{"formula": "hcp Ag", "sg": "P63/mmc", "xc": "HISS", "C33 [GPa]": 145.4, "C44 [GPa]": 21.75, "Hill-averaged Poisson ratio": 0.358, "longitudinal sound velocity v_l (polycrystalline) [km s⁻¹]": 3.529, "shear sound speed (polycrystalline) [km s⁻¹]": 1.659, "elastic Debye temperature θ_D [K]": 213.0, "observed": "Ag (Fm-3m): Poisson's ratio = 0.38 (298 K), longitudinal speed of sound = 3.6 km/s (approximate), transverse speed of sound = 1.6 km/s (isotropic), Debye temperature = 225 K (compiled low-temperature limit)"}